DFT results

hexagonal MgPt2 (space group #189) was studied in HSE, where its theoretical band gap Eg equals 0.00 eV.

Within SCAN+rVV10, CuV2O6 (space group P-1) (+1% uniaxial strain along [001], other dimensions held) is found to have a largest local magnetic moment (spin contribution) of 0.685 μB. Experimentally, unstrained CuV2O6 (triclinic, P-1) has an ordered moment of 0.7 μB (for Cu, 0 K, powder neutron diffraction with NMR extrapolation).

Within vdW-DF3-opt1, monoclinic Ba2SrPbTe4 (space group #10) is found to have a cell volume per atom of 38.6 Å³/atom.

Within DD-r2SCANH+SOC, triclinic Hf2NbV5S12 (space group #1) (under biaxial strain of +1.2% in the (001) plane) is found to have a theoretical band gap Eg of 1.15 eV.

Within HSE06+BSE, β-SrCN2 (space group R-3m) is found to have a binding energy of the lowest zero-momentum exciton of 1.331 eV and a n_BSE(589 nm) of 1.925.

tetragonal ordered Mg0.5Zn0.5O (space group #141) was studied in GW (G0W0@r2SCAN), where its theoretical band gap Eg equals 4.18 eV. In experiments on Mg0.5Zn0.5O (alloy, P63mc), the band gap is 4.5 eV (film).

tetragonal AuCoP (space group #129) was studied in GGA-PBEsol, where its cell volume per atom equals 13.5 Å³/atom.

Within GGA-PBEsol, CdZn3Te4 (space group R3m) (+4.5% uniaxial strain along [11-20], other dimensions held) (remark: without LO-TO splitting) is found to have a highest-frequency Γ mode without LO–TO splitting of 185 1/cm.

Within GFN1-xTB (tight binding), rock-salt titanium carbide (uniaxially strained by +2% along [111], zero transverse strain) is found to have an elastic strain energy of 5.597 meV/atom and a uniaxial normal stress (compression negative) of 8.673 GPa.

Within HSE03, L12 TiRh3 ([111] axis strained uniaxially by -1.5%) is found to have a theoretical band gap Eg of 0.00 eV. In experiments on unstrained TiRh3 (Pm-3m), the band gap is 0 eV (a metal, no gap).

Within HISS, LaCd2HgSi (space group I4mm) is found to have an electronic density of states near the Fermi level (within about 0.2 eV) of 0.198 states/eV per atom.

Within GW (G0W0@PBEsol), tetragonal Li2YAlO4 (space group #121) is found to have a theoretical minimum direct band gap of 7.296 eV.

Within PBEsol on HSE06 bands + spin-orbit coupling, rutile germanium dioxide (space group #136) (+3% [001]/[100] shear strain) is found to have an orientation-averaged electron mobility at room temperature of 425.6 cm²/(V s).

Within r2SCAN+rVV10, cubic Zr3MnO (space group #221) is found to have an electronic density of states near the Fermi level (within about 0.2 eV) of 0.709 states/eV per atom, a near-EF spin polarization of -31.23 % and a largest local magnetic moment (spin contribution) of 4.085 μB.

Within r²SCAN, cubic CoMo (space group #221) (remark: not the ground state) is found to have an electronic density of states near the Fermi level (within about 0.2 eV) of 0.778 states/eV per atom, a near-EF spin polarization of 18.28 % and a largest local magnetic moment (spin contribution) of 1.838 μB.

Within r2SCAN+D3(BJ), orthorhombic gallium vanadate (space group #63) is found to have an εs of 10.2.